Calculated properties

formula, functional, calculated minimum direct band gap [eV], expt.
orthorhombic antiperovskite Sr3SiO, HSE06, 0.841, "band gap 0.84 eV (powder, diffuse reflectance)"